Calculated properties

* orthorhombic MgZn₂S₃ (space group Immm, orthorhombic): HSE06 formation energy -1.0 eV/atom
* monoclinic Ga₂Al₃O₈ (space group C2/m, monoclinic): rVV10 (remark: doubtful: it includes the strain energy of another functional's geometry) formation energy -2.6 eV/atom
* rhombohedral PdPbF₆ (space group R3̄m, rhombohedral): LDA (remark: doubtful: it includes the strain energy of another functional's geometry) formation energy -1.9 eV/atom
* L10 PdCu: r²SCAN+rVV10 (remark: doubtful: it includes the strain energy of another functional's geometry) formation energy -0.1 eV/atom; vs observed: PdCu (Pm-3m): formation enthalpy = -25.3 kJ/mol
* CdHgZn2Te4 (space group P-42m): LDA formation energy -0.3 eV/atom
* triclinic Si₂Sb₂TeSe₅ (space group P1, triclinic): r²SCAN+D3(BJ) formation energy -0.3 eV/atom
* LaCo2Ga2B (space group P4/mmm): PBEsol formation energy -0.5 eV/atom
* orthorhombic Pt₅Al₃ (space group Cmmm, orthorhombic): r²SCAN+SOC (remark: doubtful: it includes the strain energy of another functional's geometry) formation energy -0.9 eV/atom; vs observed: Pt5Al3 (Pbam): formation enthalpy = -704 kJ/mol (quoted from the de Boer and Pretorius compilations)
* triclinic In₂AlGaTe₂Se₂ (space group P1, triclinic): r²SCAN formation energy -0.5 eV/atom
* rhombohedral NaAlS₂ (space group R3m, rhombohedral): PBEsol formation energy -1.2 eV/atom
* trigonal MgBePH (space group P3m1, trigonal): PET-OMAD-S (machine-learned potential) formation energy -0.3 eV/atom
* tetragonal VFe₂ScN (space group P4/mmm, tetragonal): TM formation energy -0.3 eV/atom
* rhombohedral Sr₃La₄O₉ (space group R3, rhombohedral): PBEsol+D3 formation energy -3.3 eV/atom
* orthorhombic Hf₂TiFe₆Sn₃ (space group Immm, orthorhombic): SCAN (remark: doubtful: it includes the strain energy of another functional's geometry) formation energy -0.2 eV/atom
* cubic AgRhCuSi (space group F4̄3m, cubic): LDA formation energy -0.1 eV/atom
* tetragonal Sc₄In₂O (space group I4/mmm, tetragonal): SOGGA formation energy -1.2 eV/atom
* cubic NbW (space group Fd3̄m, cubic): r²SCAN formation energy -0.1 eV/atom
* orthorhombic PdPtSi₂ (space group Pmc2₁, orthorhombic): BEEF-vdW formation energy -0.5 eV/atom
* TaNbN2 (space group Cmc21): MS0 formation energy -1.2 eV/atom
* tetragonal V₃Ag₂ (space group I4/mmm, tetragonal): rev-vdW-DF2 (remark: doubtful: it includes the strain energy of another functional's geometry) formation energy 0.1 eV/atom
* Ti2AgAl3 (space group P3m1): PBEsol formation energy -0.1 eV/atom
* LiGaTe2 (space group R-3m): r²SCAN+D4 formation energy -0.5 eV/atom
* orthorhombic NbTaB₂ (space group Pmc2₁, orthorhombic): SG4 formation energy -0.9 eV/atom
* tetragonal Nb₈CuAg₃ (space group I4mm, tetragonal): LDA (remark: doubtful: it includes the strain energy of another functional's geometry) formation energy 0.1 eV/atom
* tetragonal SrMg₂PtPb (space group I4mm, tetragonal): BEEF-vdW (remark: doubtful: it includes the strain energy of another functional's geometry) formation energy -0.5 eV/atom
* hexagonal Ti₆AlSi (space group P6̄m2, hexagonal): PBEsol formation energy -0.4 eV/atom
* Hf3TaS6Te2 (space group C2/m): LDA (remark: doubtful: it includes the strain energy of another functional's geometry) formation energy -1.3 eV/atom
* orthorhombic CdZn₂O₃ (space group Cmc2₁, orthorhombic): r²SCAN+rVV10 formation energy -1.5 eV/atom
* orthorhombic Mo₂WAl₉ (space group Fmmm, orthorhombic): WC formation energy -0.2 eV/atom
* ZrNb5C6 (space group P4/mmm): rMS-RPBEl (remark: doubtful: it includes the strain energy of another functional's geometry) formation energy -0.6 eV/atom
* orthorhombic Mg₂Cd₂STe₃ (space group Pmm2, orthorhombic): MACE-MPA-0 (machine-learned potential) formation energy -0.8 eV/atom
* orthorhombic Nb₃MoSi₂Ge₂ (space group Pmm2, orthorhombic): HSE06 formation energy -0.3 eV/atom